DFT results

At the r2SCAN level, CaMnRhAs2 in F222 shows a density of 6.615 g/cm³, a mean distance to the nearest neighbour of 2.544 Å and a mean distance from As to its 5 nearest neighbours of 2.461 Å.
At the r2SCAN level, pyrite-type osmium(IV) oxide shows a density of 12.71 g/cm³, a mean distance to the nearest neighbour of 1.996 Å, a lattice constant a of 4.879 Å and a mean distance from the Os site to its 6 nearest neighbours of 1.996 Å. In the lab, OsO2 (phase not stated) shows a density of 11.4 g/cm³ (tetragonal).
At the HSE06 level, Al₄GeAs₂Se in #121 shows a density of 3.638 g/cm³, a mean distance to the nearest neighbour of 2.453 Å, a lattice constant a of 5.706 Å and a mean distance from Al to its 4 nearest neighbours of 2.476 Å.
At the r2SCAN level, VAu in #65 shows a density of 13.44 g/cm³, a mean distance to the nearest neighbour of 2.526 Å, a lattice constant a of 6.274 Å, a lattice constant b of 7.159 Å, a lattice constant c of 2.729 Å and a mean distance from the Au site to its 13 nearest neighbours of 2.856 Å.
According to r2SCAN, Ta2Ti3C2N3 in P3m1 has a density of 9.007 g/cm³, a mean distance to the nearest neighbour of 2.188 Å, a lattice constant a of 2.963 Å, a lattice constant c of 13.86 Å and a mean distance from the Ti site to its 6 nearest neighbours of 2.190 Å.
According to r2SCAN+D3(BJ), Cu₂TiSnO₆ in #25 (remark: not the ground state) has a density of 5.574 g/cm³, a mean distance to the nearest neighbour of 1.916 Å, a lattice constant a of 3.140 Å, a lattice constant c of 4.950 Å and a mean distance from the Ti site to its 4 nearest neighbours of 1.829 Å.
According to r2SCAN, PtAlSi in #129 has a density of 8.479 g/cm³, a mean distance to the nearest neighbour of 2.497 Å, a lattice constant a of 4.148 Å, a lattice constant c of 5.694 Å and a mean distance from the Al site to its 10 nearest neighbours of 2.774 Å.
At the r2SCAN+D3(BJ) level, aluminium monotelluride in #216 shows a density of 3.809 g/cm³, a mean distance to the nearest neighbour of 2.797 Å, a lattice constant a of 6.460 Å and a shortest distance from Al to another atom of 2.797 Å.
According to PBEsol, BeHg₂O₃ in #44 has a density of 9.914 g/cm³, a mean distance to the nearest neighbour of 1.845 Å, a lattice constant a of 3.052 Å, a lattice constant b of 9.891 Å, a lattice constant c of 5.085 Å and a mean distance from the Hg site to its 4 nearest neighbours of 2.261 Å.
According to r2SCAN, Ta2Pb in I4/mmm has a density of 15.94 g/cm³, a mean distance to the nearest neighbour of 2.911 Å, a lattice constant a of 3.578 Å, a lattice constant c of 9.263 Å and a mean distance from the Pb site to its 10 nearest neighbours of 3.010 Å.
According to r2SCAN, TiVMoRuN₂ in #5 has a density of 7.912 g/cm³, a mean distance to the nearest neighbour of 2.038 Å, a mean distance from Ti to its 3 nearest neighbours of 2.068 Å and a mean distance from V to its 3 nearest neighbours of 2.062 Å.
According to r2SCAN, Zr₄C₃O in #221 has a density of 6.776 g/cm³, a mean distance to the nearest neighbour of 2.337 Å, a lattice constant a of 4.675 Å, a mean distance from C to its 6 nearest neighbours of 2.337 Å and a mean distance from O to its 6 nearest neighbours of 2.337 Å.
At the r2SCAN level, MgZn2Ir in Fm-3m shows a density of 10.01 g/cm³, a mean distance to the nearest neighbour of 2.655 Å, a lattice constant a of 6.132 Å and a mean distance from the Zn site to its 8 nearest neighbours of 2.655 Å.
According to PBEsol, CaBi₂ in #63 has a density of 8.500 g/cm³, a mean distance to the nearest neighbour of 3.251 Å, a lattice constant a of 4.715 Å, a lattice constant b of 16.84 Å, a lattice constant c of 4.507 Å and a mean distance from the Bi site to its first shell of neighbours of 3.317 Å. As measured, CaBi2 (Cmcm) has a = 4.697, b = 17.069, c = 4.613 Å (diffraction, on the paper's own axes).
According to r2SCAN, In₂B₂AsBi₃ in #5 has a density of 7.606 g/cm³, a mean distance to the nearest neighbour of 2.371 Å, a lattice constant a of 12.65 Å, a lattice constant b of 6.109 Å, a lattice constant c of 6.032 Å and a β of the conventional cell of 116.8 °.
According to PBEsol, TiTa₂W in #5 has a density of 14.72 g/cm³, a mean distance to the nearest neighbour of 2.723 Å, a mean distance from W to its 8 nearest neighbours of 2.750 Å and a mean distance from Ta to its 8 nearest neighbours of 2.811 Å.
At the PBEsol level, Ag₂PdF₃Br in #38 shows a density of 6.287 g/cm³, a mean distance to the nearest neighbour of 2.181 Å, a lattice constant a of 3.555 Å, a lattice constant b of 7.032 Å, a lattice constant c of 9.699 Å and a mean distance from the Ag site to its 6 nearest neighbours of 2.597 Å.
At the rVV10 level, SnPbF₂Br₂ in #6 shows a density of 5.455 g/cm³, a mean distance to the nearest neighbour of 2.541 Å, a mean distance from Sn to its 3 nearest neighbours of 2.331 Å and a mean distance from Pb to its 3 nearest neighbours of 2.474 Å.
At the r2SCAN level, TiPtCuIn in F-43m shows a density of 11.06 g/cm³, a mean distance to the nearest neighbour of 2.738 Å, a lattice constant a of 6.324 Å and a mean distance from the Pt site to its 8 nearest neighbours of 2.738 Å.
According to r2SCAN, AgInSnS₄ in #82 has a density of 4.362 g/cm³, a mean distance to the nearest neighbour of 2.447 Å, a lattice constant a of 5.731 Å, a lattice constant c of 10.88 Å and a mean distance from the S site to its 3 nearest neighbours of 2.488 Å. In experiments on AgInSnS4 (spinel, Fd-3m), the density is 4.923 g/cm³ (X-ray density).
At the r2SCAN level, AuCu₂In in #119 shows a density of 11.85 g/cm³, a mean distance to the nearest neighbour of 2.752 Å, a lattice constant a of 3.892 Å, a lattice constant c of 8.118 Å and a mean distance from the Cu site to its 12 nearest neighbours of 2.792 Å.
According to r2SCAN, BaBeSnO₄ in #8 has a density of 4.894 g/cm³, a mean distance to the nearest neighbour of 1.808 Å, a lattice constant a of 9.199 Å, a lattice constant b of 5.610 Å, a lattice constant c of 5.263 Å and a β of the conventional cell of 124.7 °.
According to r2SCAN, AlAsS₄ in #82 has a density of 2.627 g/cm³, a mean distance to the nearest neighbour of 2.197 Å, a lattice constant a of 5.706 Å, a lattice constant c of 8.935 Å and a mean distance from the Al site to its 4 nearest neighbours of 2.266 Å.
According to r2SCAN, WAlSe₃S in #38 has a density of 6.092 g/cm³, a mean distance to the nearest neighbour of 2.393 Å, a lattice constant a of 3.529 Å, a lattice constant b of 8.967 Å, a lattice constant c of 8.266 Å and a mean distance from S to its 3 nearest neighbours of 2.349 Å.
At the r2SCAN level, TaMoCN in R3m shows a density of 11.62 g/cm³, a mean distance to the nearest neighbour of 2.134 Å, a lattice constant a of 3.118 Å, a lattice constant c of 15.43 Å and a mean distance from the Mo site to its 6 nearest neighbours of 2.256 Å.
According to HSE06, MgZnS2 in R-3m has a density of 2.765 g/cm³, a mean distance to the nearest neighbour of 2.248 Å, a lattice constant a of 3.957 Å, a lattice constant c of 20.43 Å and a mean distance from the Zn site to its 2 nearest neighbours of 2.124 Å.
According to PBEsol, manganese monoselenide in #36 has a density of 4.817 g/cm³, a mean distance to the nearest neighbour of 2.457 Å, a lattice constant a of 4.053 Å, a lattice constant b of 6.834 Å, a lattice constant c of 6.666 Å and a mean distance from the Se site to its 4 nearest neighbours of 2.466 Å. Measurements on MnSe (cubic, Fm-3m) find a density of 5.45 g/cm³ (298 K).
At the PBEsol level, CaLaPd₆Au₄ in #71 shows a density of 11.87 g/cm³, a mean distance to the nearest neighbour of 2.770 Å, a lattice constant a of 5.396 Å, a lattice constant b of 8.906 Å, a lattice constant c of 9.348 Å and a mean distance from the Ca site to its 18 nearest neighbours of 3.365 Å.
According to r2SCAN, ordered Mg₀.₂₅Cd₀.₇₅S in #121 has a density of 4.122 g/cm³, a mean distance to the nearest neighbour of 2.486 Å, a lattice constant a of 5.823 Å, a lattice constant c of 11.64 Å and a mean distance from the Mg site to its 4 nearest neighbours of 2.450 Å.
At the r2SCAN level, MoS3 in P63 shows a density of 3.755 g/cm³, a mean distance to the nearest neighbour of 2.195 Å, a lattice constant a of 6.025 Å, a lattice constant c of 5.407 Å and a mean distance from the S site to its first shell of neighbours of 2.195 Å.
According to r2SCAN, MoAg₈ in #139 has a density of 10.07 g/cm³, a mean distance to the nearest neighbour of 2.890 Å, a lattice constant a of 8.698 Å, a lattice constant c of 4.180 Å and a mean distance from the Mo site to its 12 nearest neighbours of 2.925 Å.
At the r2SCAN level, potassium acid fluoride in #166 shows a density of 1.906 g/cm³, a mean distance to the nearest neighbour of 1.516 Å, a lattice constant a of 4.057 Å, a lattice constant c of 14.32 Å and a mean distance from the F site to its first shell of neighbours of 1.136 Å. In experiments on KHF2 (I4/mcm), the density is 2.37 g/cm³.